compound & space group & case & measured & method & remark & result \\
\hline
barium zinc phosphide BaZn$_{2}$P$_{2}$ & #139 & - & - & DFT (PBEsol) & - & density of states within about 0.2 eV of the Fermi level 0.051 states/eV per atom; shear modulus (Hill average) 34.46 GPa; Young's modulus (Hill average) 87.27 GPa; elastic constant C11 143.2 GPa; elastic constant C12 20.16 GPa; elastic constant C13 35.83 GPa \\
antifluorite Na2Se & Fm-3m & +2% biaxial strain in the (110) plane & - & HSE06@PBE & - & calculated smallest direct gap 2.785 eV \\
TiSiO$_{4}$ & #216 & - & - & DFT (r2SCAN) & - & electron effective mass 3.84 electron masses \\
niobium titanium nitride NbTi$_{3}$N$_{4}$ & #123 & - & - & GFN1-xTB (tight binding) & - & shear modulus (Hill average) 117.0 GPa; Young's modulus (Hill average) 303.4 GPa; elastic constant C11 425.8 GPa; elastic constant C12 187.8 GPa; elastic constant C13 154.3 GPa; elastic constant C33 400.3 GPa \\
diamond (C) & - & -0.8% uniaxial strain parallel to [001] & unstrained C (diamond, Fd-3m): highest zone-centre phonon 1332 cm⁻¹ (single crystal, Raman) & GFN1-xTB (tight binding) & without LO-TO splitting & highest zone-center phonon 1328 cm⁻¹ \\
CdZn$_{2}$SSe$_{2}$ & #119 & same cell size and shape as MgZn$_{2}$SSe$_{2}$ & - & PBE+D4 & - & calculated smallest direct gap 1.154 eV \\
half-Heusler YNiSb & - & ε$_{biax}$ = +1.2% in the (001) plane & unstrained YNiSb (F-43m): thermal conductivity 2.3 W/(m K) (300 K, lattice part) & PET-OMAD-S (machine-learned potential) & - & mean lattice thermal conductivity at 300 K 7.261 W/(m K); lattice thermal conductivity across the c axis at 300 K 7.036 W/(m K); lattice thermal conductivity along the c axis at 300 K 7.709 W/(m K); mean lattice thermal conductivity at 300 K with a single isotope of each element 7.415 W/(m K) \\
NbCoSn intermetallic & #216 & - & - & SCAN & - & calculated smallest direct gap 1.609 eV \\
AlB2-type ScB$_{2}$ & - & ε$_{biax}$ = -0.8% in the (10$\bar{1}$0) plane & unstrained ScB2 (P6/mmm): resistivity 55 μΩ cm (293 K, approximate, read from a figure) & DFT (r2SCAN) & - & phonon-limited resistivity at 300 K 8.3 μΩ cm \\
W$_{2}$IrAg intermetallic & #25 & - & - & SevenNet-l3i5 (machine-learned potential) & - & bulk modulus 278 GPa \\
yttrium aluminum germanide YAlGe & #109 & - & YAlGe (Cmcm): volume 20.31 Å³/atom (diffraction) & DFT (PBE) & - & volume 21.2 Å³ per atom \\
ZrInN2 & P4/nmm & 2 + 2 superlattice & - & DFT (r2SCAN) & - & resistivity from phonons at 300 K (in the basal plane) 26.71 μΩ cm; resistivity from phonons at 300 K (along c) 133.2 μΩ cm; electron-phonon coupling constant λ 0.722; electrons' mean free path at 300 K 12.96 nm \\
AuCu3-type MgPd$_{3}$ & - & - & - & DFT (PBEsol) & - & formation energy -0.45 eV per atom \\
yttrium indium nitride Y$_{2}$InN$_{3}$ & #164 & - & - & DFT (PBEsol) & - & shear modulus (Hill average) 95.13 GPa; Young's modulus (Hill average) 241.0 GPa; elastic constant C11 328.0 GPa; elastic constant C12 106.3 GPa; elastic constant C13 92.68 GPa \\
rubidium antimonide Rb$_{3}$Sb & #225 & same cell size and shape as K$_{3}$Sb & - & DFT (PBEsol) & doubtful & static dielectric constant 13.7 \\
CuAu-ordered Ga$_{2}$AsP & #115 & - & - & DFT (PBEsol) & - & bulk modulus 77 GPa \\